Computed values

With DFT (r2SCAN), we obtain for tetragonal CsRbK4Te2H2 (I4/mmm) a volume of 33.5 Å^3/atom.
Calculations on monoclinic Cd2Zn3Se3TeS (Cm) with hybrid DFT (HSE06) yield a volume of 25.7 Å^3/atom.
With DFT-PBEsol, we obtain for cubic Ca3AlN (Pm-3m) a volume of 22.8 Å^3/atom.
With DFT (LDA), we obtain for cubic MgPbF6 (Fm-3m) a volume of 15.9 Å^3/atom. Measurements on MgPbF6 (R-3) find a volume of 13.88 Å³/atom (diffraction).
With MACE-MPA-0 (machine-learned potential), we obtain for Pb2Ge2STe3 (R3m) a volume of 30.3 Å^3/atom.
Calculations on Ga2Se3 (Cmc21) with vdW-DF3-opt1 yield a volume of 23.1 Å^3/atom. As measured, Ga2Se3 (Cc) has a volume of 24.56 Å³/atom (diffraction).
With DFT (LDA), we obtain for MgRhZn (I4mm) a volume of 14.3 Å^3/atom.
Calculations on orthorhombic Ta3Au (Cmmm) with PET-OMat-S (machine-learned potential) yield a volume of 18.0 Å^3/atom. Experiment gives Ta3Au (Pm-3n) a volume of 17.78 Å³/atom (diffraction).
With vdW-DF3-opt2, we obtain for orthorhombic Rb3AgF4 (Immm) a volume of 20.5 Å^3/atom.
With DFT-PBEsol, we obtain for Cd3In2GaAs3S3 (Cm) a volume of 25.5 Å^3/atom.
With DFT (r2SCAN), we obtain for monoclinic AcCuF6 (C2/m) (at 10 GPa) a volume of 11.7 Å^3/atom.
With DFT (r2SCAN), we obtain for cubic Ba2RuZnO6 (Fm-3m) (+2% uniaxial strain along [111]) (remark: not the ground state) a volume of 13.3 Å^3/atom.
Calculations on tetragonal Zn2AsBr (I-42d) with r2SCAN+rVV10 yield a volume of 24.4 Å^3/atom.
With DFT (r2SCAN), we obtain for tetragonal CdSnZn2Te4 (I-4) (+1.5% uniaxial strain along [001]) a volume of 34.2 Å^3/atom.
Calculations on ScMo5 (P4/mmm) with DFT (r2SCAN) yield a volume of 16.4 Å^3/atom.
With PET-OMat-S+D3(BJ) (machine-learned potential), we obtain for triclinic Au2HPS4 (P1) (+2% biaxial strain in the (001) plane) a volume of 20.7 Å^3/atom.